Simulation summary

According to hybrid DFT (HSE06), CsAsO3 in Pma2, No. 28 has a calculated Eg^dir of 5.09 eV.
According to DFT (r2SCAN), TiSrN2 in P4/nmm, No. 129 has a calculated Eg^dir of 1.18 eV. Measurements on TiSrN2 (P4/nmm) find a band gap of 1.63 eV (polycrystal, optical absorption edge).
At the hybrid DFT (HSE06) level, Mg5CaSb4 in I-4m2, No. 119 shows a calculated Eg^dir of 1.39 eV.
At the hybrid DFT (HSE06) level, YSiB3O8 in P212121, No. 19 shows a calculated Eg^dir of 7.40 eV.
According to hybrid DFT (HSE06), NbNaO3 in R3m, No. 160 has a calculated Eg^dir of 4.80 eV. Experiment gives NbNaO3 (Pbcm) a smallest direct gap of 4.45 eV (295 K, spectroscopic ellipsometry).
According to hybrid DFT (HSE06), PbSrCs2F6 in Pc, No. 7 has a calculated Eg^dir of 5.21 eV.
At the r²SCANh level, LiMgCd3P3 in Cm shows a calculated Eg^dir of 1.38 eV and a ρ_calc of 4.51 g/cm^3.
According to hybrid DFT (HSE06), BiCaO2Cl in P21/m, No. 11 has a calculated Eg^dir of 5.00 eV, a calculated band gap including spin-orbit coupling of 4.45 eV, a ρ_calc of 5.26 g/cm^3 and a formation energy ΔEcp relative to the most competing phases of -64 meV atom⁻¹.